When Ba1 F1 S2 Sc1 in P4/mmm, no. 123 is calculated with DFT (PBEsol), the CBM effective mass is 0.33 m_e. We ran PET-MAD-S 1.6 (machine-learned potential) on intermetallic In₂Pb in C2/m, no. 12 and found that its atomic volume is 28.0 Å3/atom. In the lab, unstrained GaSe (P63/mmc) shows a smallest direct gap of 1.97 eV (powder, diffuse reflectance). When beta-GaSe (ε_biax = -1% in the (10-10) plane) is calculated with DFT (r2SCAN), the calculated minimum vertical band gap is 1.548 eV. When BaZnIn3 in I-4m2 is calculated with PET-MAD-S 1.6 (machine-learned potential), the lowest optical phonon frequency at Γ (imaginary shown as negative) is 16.23 cm^-1. We ran hybrid DFT (HSE06) on S2 Se4 Sn3 in P-3m1, no. 164 (remark: doubtful: it includes the strain energy of another functional's geometry) and found that its heat of formation is -0.38 eV atom⁻¹. We ran DFT (LDA) on As1 Cd1 P1 Si1 in I2₁2₁2₁, no. 24 and found that its calculated minimum vertical band gap is 1.037 eV. When Ca₂Rh₃Co₂B₄ (calcium rhodium cobalt boride) in Fmmm, no. 69 is calculated with DFT (PBEsol), the electron-phonon resistivity at 300 K is 36.7 μΩ cm. When Ag2Hg2P2Se5S3 in P1 is calculated with DFT (r2SCAN), the CBM effective mass is 0.22 m_e. When ordered Ta₀.₅Nb₁.₅Se in P4mm, no. 99 is calculated with TPSS (remark: doubtful: it includes the strain energy of another functional's geometry), the heat of formation is -0.54 eV atom⁻¹. We ran EAM (force field) on MoSi2-type Au₂Al in I4/mmm, no. 139 (uniaxially strained by +0.8% along [110]) (remark: without LO-TO splitting) and found that its highest optical phonon frequency at Γ is 227 cm^-1. We ran DFT (r2SCAN) on Se1 Si1 Y2 in P4/mmm, no. 123 and found that its electron-phonon resistivity at 300 K is 20.6 μΩ cm. When Ga3AsSb2 in P3m1 (at 8 GPa) is calculated with DFT (r2SCAN), the (V − V0)/V0 is -10.25 %. Experimentally, FePd3 (Pm-3m) at ambient pressure has a saturation moment per atom of 1.1 μB (magnetic induction). We ran MS-PBEl on L12 FePd3 in Pm-3m (at 5 GPa) and found that its net magnetic moment μ is 1.11 μB/atom. We ran DFT (PBEsol) on Cl2 F4 Pt1 Rb2 in I4/mmm, no. 139 (constrained to the Cs₂PtF₄Cl₂ lattice) (remark: without LO-TO splitting) and found that its highest optical phonon frequency at Γ is 552 cm^-1. We ran hybrid DFT (HSE06) on intermetallic ScCo₂Sn in Fm-3m, no. 225 (ε_biax = -1.5% in the (001) plane) and found that its calculated bandgap energy is 0.00 eV. When ordered Sc₀.₅Ga₀.₅N in R3m, no. 160 (constrained to the ScAlN₂ lattice) is calculated with DFT (PBEsol), the static εr is 11.7. We ran DFT (r2SCAN) on InBiO₂ (indium bismuth oxide) in P6₃/mmc, no. 194 (ε_biax = -2.4% in the (11-20) plane) and found that its out-of-plane strain ε⊥ for the (11-20) orientation is 2.584 %. We ran DFT (PBEsol) on Ca₃Ga₂O₆ (calcium gallium oxide) in I4/mmm, no. 139 (at 6 GPa) and found that its atomic volume is 11.7 Å3/atom. When GaP (F-43m) is measured, the formation enthalpy is -24.8 kcal/mol (sphalerite, 298 K, from cell with red phosphorus, emf). We ran DFT (r2SCAN) on zinc-blende GaP in F-43m, no. 216 and found that its heat of formation is -0.53 eV atom⁻¹. When 2H-SnS₂ is calculated with rev-vdW-DF2, the atomic volume is 23.0 Å3/atom. We ran SG4 on Ba3 Ga3 Ge2 O14 Sb1 in P321, no. 150 (remark: doubtful) and found that its directionally averaged hole effective mass (harmonic mean) is 4.989 m_e. When Cd3 S2 Se1 in Immm, no. 71 is calculated with hybrid DFT (HSE06) (remark: without LO-TO splitting), the highest optical phonon frequency at Γ is 239 cm^-1. We ran PET-OMAD-S (machine-learned potential) on Cu2InGaO4 in C2/m and found that its G_VRH is 43.61 GPa, its polycrystalline Young's modulus (Hill) is 118.8 GPa, its Hill-averaged Poisson ratio is 0.362, its polycrystalline longitudinal elastic wave velocity vl is 5.633 km s⁻¹, its shear sound speed (polycrystalline) is 2.620 km s⁻¹ and its Debye temperature ΘD from the average sound velocity is 380.8 K. We ran DFT (PBEsol) on Ga4 In1 P2 Sb3 in R3m, no. 160 and found that its atomic volume is 26.1 Å3/atom.